DFT results

crystal; space group; functional; remark; volume [Å³/atom]; lab value
Fe; Fm-3m; DFT-PBEsol; doubtful; 10; volume = 11.58 Å³/atom (diffraction)